{"formula": "ordered GeSe0.5Te0.5", "sg": "P2_1/m, No. 11", "case": "2D form, 1 layer", "xc": "rev-vdW-DF2", "E_vac − E_VBM [eV]": 4.5}
{"formula": "orthorhombic LaYO3", "sg": "Pnma", "case": "(100) surface, 9.1 Å film", "xc": "GGA-PBEsol", "E_vac − E_VBM [eV]": 5.2}
{"formula": "CaPb4S5", "sg": "Immm", "case": "(100) surface, 8.3 Å film", "xc": "HSEsol", "E_vac − E_VBM [eV]": 4.9}
{"formula": "SrGeN2", "sg": "P2_1/c, No. 14", "case": "(001) surface plane, 10.5 Å film", "xc": "SCAN+rVV10", "E_vac − E_VBM [eV]": 3.4}
{"formula": "BaAgInP2", "sg": "C2/m, No. 12", "case": "(001) surface plane, 9.1 Å film", "xc": "HSE12", "E_vac − E_VBM [eV]": 3.4}
{"formula": "Li2TeF6", "sg": "P-31m, No. 162", "case": "(11-20) surface plane, 10.1 Å film", "xc": "GGA-PBEsol", "E_vac − E_VBM [eV]": 7.2}
{"formula": "Na3ScF6 (sodium hexafluoroscandate)", "sg": "P2_1/c, No. 14", "case": "(001) surface plane, 8.1 Å film", "xc": "r2SCAN+D3(BJ)", "E_vac − E_VBM [eV]": 8.0}
{"formula": "GaAlNP", "sg": "P3m1, No. 156", "case": "(11-20) surface plane, 7.0 Å film", "xc": "HSE06+D3(BJ)", "E_vac − E_VBM [eV]": 5.8}
{"formula": "HfZr2S6", "sg": "P-31m, No. 162", "case": "2D form, 1 layer", "xc": "r2SCAN+D3(BJ)", "E_vac − E_VBM [eV]": 6.8}
{"formula": "3R-WS2", "sg": "R3m", "case": "sheet, 1 layer", "xc": "HSEsol", "E_vac − E_VBM [eV]": 6.1, "experiment": "WS2 (R3m): ionisation energy = 5.74 eV (film, 1 layer)"}
{"formula": "ordered Mg0.5Hg0.5Se", "sg": "Pna2_1, No. 33", "case": "(100) surface plane, 11.1 Å film", "xc": "TM", "E_vac − E_VBM [eV]": 5.8}
{"formula": "BaSnO3", "sg": "C2/c", "case": "(001) surface, 11.0 Å film", "xc": "BLYP", "E_vac − E_VBM [eV]": 4.0, "experiment": "BaSnO3 (Pm-3m): ionisation energy = 7.01 eV"}
{"formula": "LaYS3 (lanthanum yttrium sulfide)", "sg": "P2_1/m, No. 11", "case": "(100) surface plane, 15.6 Å film", "xc": "GGA-PBEsol", "E_vac − E_VBM [eV]": 5.5}
{"formula": "Hg3STe2", "sg": "Cmc2_1, No. 36", "case": "(100) surface plane, 6.7 Å film", "xc": "HSE", "E_vac − E_VBM [eV]": 5.9}
{"formula": "AuAsO4", "sg": "I-4, No. 82", "case": "(100) surface plane, 12.1 Å film", "xc": "TASK", "E_vac − E_VBM [eV]": 8.2}
{"formula": "B2PSb", "sg": "R3m", "case": "(11-20) surface, 6.9 Å film", "xc": "r²SCAN", "E_vac − E_VBM [eV]": 5.2}